{"formula": "Cd4Te3Se", "sg": "Pm-3m", "xc": "DFT-PBEsol", "Poisson's ratio (Voigt–Reuss–Hill average)": 0.322, "v_L (polycrystal) [km/s]": 3.542, "S-wave velocity of the polycrystalline material [km/s]": 1.817, "Debye temperature from elastic constants [K]": 204.5}
{"formula": "cubic diamond (carbon)", "case": "-1% equibiaxial strain in (001)", "xc": "CHGNet 0.3.0 (machine-learned potential)", "E_strained − E_unstrained [meV/atom]": 1.969, "mean in-plane stress σ_∥ (positive = tensile) [GPa]": -5.876}
{"formula": "PbCu2O2 (lead copper oxide)", "sg": "I4_1/amd", "xc": "LDA+U", "volume per atom [Å³/atom]": 14.1, "measured": "PbCu2O2 (C2/c): volume 15.08 Å³/atom (diffraction)"}
{"formula": "10H-zinc monosulfide", "xc": "DFT-PBEsol", "E_f [eV per atom]": -0.81, "measured": "ZnS (F-43m): formation enthalpy -206 kJ/mol, or -1.07 eV/atom (298 K, thermochemical tables)"}
{"formula": "Li2CaSiO4", "sg": "P-3m1", "xc": "DFT (LDA)", "DOS within ~0.2 eV of E_F [states/eV per atom]": 0.101}
{"formula": "La2LuScO6 (lanthanum lutetium scandium oxide)", "sg": "P-6m2", "xc": "SevenNet-l3i5 (machine-learned potential)", "stiffness matrix element C44 [GPa]": 68.43, "Poisson's ratio (Voigt–Reuss–Hill average)": 0.309, "v_L (polycrystal) [km/s]": 5.727, "S-wave velocity of the polycrystalline material [km/s]": 3.009, "Debye temperature from elastic constants [K]": 399.7}
{"formula": "Sn3C (tin carbide)", "sg": "P3m1", "xc": "PET-OMat-S (machine-learned potential)", "volume per atom [Å³/atom]": 24.2}
{"formula": "K2AuF5 (potassium gold fluoride)", "sg": "Cmcm", "xc": "SevenNet-l3i5+D3(BJ) (machine-learned potential)", "E_f [eV per atom]": -2.00}